DFT results

Sr₂TiIrO₆ (space group C2/m, #12)
functional: HSE06
volume: 11.9 Å³ per atom

ZnHgSSe (space group P3m1, #156)
functional: HSEsol
calculated band gap: 1.19 eV

AgBiS₂ (silver bismuth sulphide) (space group R3m, #160)
functional: GW (G₀W₀@HSE06)
calculated band gap: 2.44 eV
measured: AgBiS2 (alloy, Fm-3m): band gap 0.79 eV (photothermal deflection spectroscopy)

SrMgSi₄ (space group P6/mmm, #191)
functional: PBEsol
volume: 19.1 Å³ per atom